First-principles data

DFT-HSE06 gives the (010) surface of ZrNbO4 (C2/m) (ending in ZrNbO4 over ZrNbO4, from the bulk band edges) an ionization potential of 4.51 eV.
DFT-HSE06 gives the (112) facet of tetragonal ZnBeSe2 (P-4m2, tetragonal) (top layer Se, then ZnBe, from the bulk band edges) an ionization potential of 6.24 eV.
r2SCAN+U gives the (110) facet of cubic magnesium ferrite (MgFe2O4) (Fd-3m, cubic) (top layer a half layer of O, then a half layer of Fe, a half layer of O and MgFeO2, from the bulk band edges) an ionization potential of 6.42 eV.
DFT-HSE06 gives the (10-10) surface of Ba2CaTe3 (P-3m1) (ending in BaTe over CaTe, from the bulk band edges) an ionization potential of 5.25 eV.
DFT-HSE06 predicts that the (10-11) surface of Ca2MgO3 (P-3m1) (ending in half a plane of Ca over O and Ca, from the bulk band edges) has an ionization potential of 4.44 eV.
DFT-HSE06 gives the (001) surface of Ag2BeSiTe4 (I-4) (ending in half a plane of AgBe over 2 Te, from the bulk band edges) an ionization potential of 5.74 eV.
DFT-r2SCAN predicts that the (010) facet of triclinic GeAs2O7 (P-1, triclinic) (top layer a half layer of Ge, then O, from the bulk band edges) has an ionization potential of 9.05 eV.
r2SCAN+rVV10 gives the (110) facet of chalcopyrite MgGeSb2 (top layer Sb, then MgGe, from the bulk band edges) an ionization potential of 4.81 eV.
DFT-r2SCAN predicts that the (20-1) facet of monoclinic BeSnAsP (Cc, monoclinic) (top layer As, then Be, from the bulk band edges) has an ionization potential of 5.04 eV.
DFT-r2SCAN gives the (001) facet of monoclinic Lu5Ru2O12 (C2/m, monoclinic) (top layer a half layer of Ru, then 2 O, from the bulk band edges) an ionization potential of 5.82 eV.
DFT-HSE06 gives the (100) facet of triclinic potassium amidozincate (K2Zn(NH2)4) (P-1, triclinic) (top layer 3 H (out of 4 H), then a half layer of N, N, H (out of 4 H) and Zn, from the bulk band edges) an ionization potential of 5.11 eV.
r2SCAN+rVV10 gives the (1110) facet of tetragonal MgHg2Cd2Se5 (I-4m2, tetragonal) (top layer MgHg2Cd2Se5, then MgHg2Cd2Se5, from the bulk band edges) an ionization potential of 5.74 eV.
r2SCAN+rVV10 predicts that the (101) facet of tetragonal BaAgTeF (P4/nmm, tetragonal) (top layer Ba, then AgF, from the bulk band edges) has an ionization potential of 3.10 eV.
DFT-HSE06 gives the (011) facet of monoclinic Y2Si4CN6 (P21/c, monoclinic) (top layer Y (out of YN), then N (out of YN) and SiC, from the bulk band edges) an ionization potential of 4.85 eV.
DFT-HSE06 predicts that the (010) surface of NaAu(CN3S2)2·3H2O (P-1) (ending in H over H and O, from the bulk band edges) has an ionization potential of 5.87 eV.
r2SCAN+U predicts that the (001) surface of Ca2MnAl2Si3O12(OH) (P21/m) (ending in half a plane of Al over CaO, from the bulk band edges) has an ionization potential of 5.93 eV.
DFT-HSE06 predicts that the (011) facet of orthorhombic CuMnCrO4 (Imma, orthorhombic) (top layer Mn, then Cu, from the bulk band edges) has an ionization potential of 2.57 eV.
r2SCAN+U gives the (001) facet of monoclinic cobalt metagermanate (top layer O, then O, O and Ge, from the bulk band edges) an ionization potential of 6.84 eV.
DFT-HSE06 gives the (10-11) surface of LaCrO3 (R-3c) (ending in half a plane of LaO over O, from the bulk band edges) an ionization potential of 5.00 eV.
DFT-r2SCAN predicts that the (010) surface of MgAlF5 (Immm) (ending in F over MgAlF3, from the bulk band edges) has an ionization potential of 9.91 eV.
DFT-r2SCAN predicts that the (01-12) facet of 15R-zinc(II) sulfide (top layer a half layer of Zn, then S, Zn, S and Zn, from the bulk band edges) has an ionization potential of 6.53 eV. Experimentally, ZnS (phase not stated) has an ionisation energy of 7.5 eV.
DFT-HSE06 predicts that the (110) facet of monoclinic magnesium manganite (MgMn2O4) (Cm, monoclinic) (top layer a half layer of Mn, then Mn and 4 O, from the bulk band edges) has an ionization potential of 4.07 eV.
DFT-HSE06 predicts that the (100) facet of monoclinic PtSnSe4 (C2/m, monoclinic) (top layer Se, then Se and PtSn, from the bulk band edges) has an ionization potential of 5.59 eV.
DFT-HSE06 predicts that the (10-17) facet of rhombohedral SrCaO2 (R-3m, rhombohedral) (top layer a half layer of Ca, then O, from the bulk band edges) has an ionization potential of 4.25 eV.
DFT-HSE06 predicts that the (001) surface of BiTaO4 (P-1) (ending in O over Bi, O, O, Ta and O, from the bulk band edges) has an ionization potential of 6.79 eV.
r2SCAN+rVV10 gives the (1-10) surface of C20H28N4NiO14 (P-1) (ending in H over H2N (out of CH4ON), 2 C (out of C4H), C2H (out of C4H), CH2O (out of CH4ON), HO and N, from the bulk band edges) an ionization potential of 4.78 eV.
DFT-HSE06 predicts that the (100) facet of triclinic Cu4P3Se4 (P-1, triclinic) (top layer Cu, then P, from the bulk band edges) has an ionization potential of 5.70 eV.
DFT-HSE06 gives the (110) facet of tetragonal V4Co5Sb5 (I-4, tetragonal) (top layer Sb, then Co, from the bulk band edges) an ionization potential of 5.01 eV.
r2SCAN+rVV10 gives the (0001) facet of 3R-molybdenum(IV) sulfide (top layer S, then Mo, from the bulk band edges) an ionization potential of 5.37 eV. When MoS2 (2H monolayer, P63/mmc) is measured, the ionisation energy is 6.02 eV (monolayer, UPS).
DFT-HSE06 gives the (10-10) facet of CaAl2Si2-type BaMg2As2 (top layer a half layer of Ba, then MgAs, from the bulk band edges) an ionization potential of 3.14 eV.
DFT-r2SCAN predicts that the (001) facet of y-YDS (top layer a half layer of Y, then O and 2 O, from the bulk band edges) has an ionization potential of 5.30 eV.
DFT-r2SCAN predicts that the (011) facet of monoclinic silver tellurite (Ag2TeO3) (P21/c, monoclinic) (top layer O, then Te, from the bulk band edges) has an ionization potential of 5.06 eV.